Simulation summary

Crystal; Space group; System; Method; Result; experimental value
In3Ga3P2As4; P3m1; -; r²SCAN; calculated smallest direct gap 0.434 eV; -
Ti2Co3NiSiGe3; P1; uniaxially strained by -2% along [100]; r²SCAN; "longest distance from Ti to its first shell of neighbours 3.217 Å; mean transverse strain 0.490 %"; -
UNi2Ge2; I4/mmm; +3% biaxial strain in the (100) plane; LDA; net magnetic moment 0.0 μB per atom; -
HfNbCGe; P-3m1; +2.4% (11-20) biaxial strain, out-of-plane dimension fixed; r²SCAN; "density of states within about 0.2 eV of the Fermi level 0.375 states/eV per atom; energy relative to the unstrained cell 21.37 meV/atom; mean in-plane stress, positive in tension 9.034 GPa"; -
Y3Ga2SiGe; Cm; -; HSE06; volume 22 Å³ per atom; -
delafossite PtCoO2; -; uniaxially strained by -2% along [1-100]; r²SCAN; calculated band gap 0.0 eV; unstrained PtCoO2 (delafossite 3R, R-3m): band gap 0 eV (metallic, no gap)
CuCdGe2As4; I-4; -2.4% biaxial strain in the (001) plane; MS1; calculated band gap 0.0 eV; -
Ca2B2SiO7; P-421m; -1% uniaxial strain along [100]; HSE06; calculated band gap 7.7 eV; -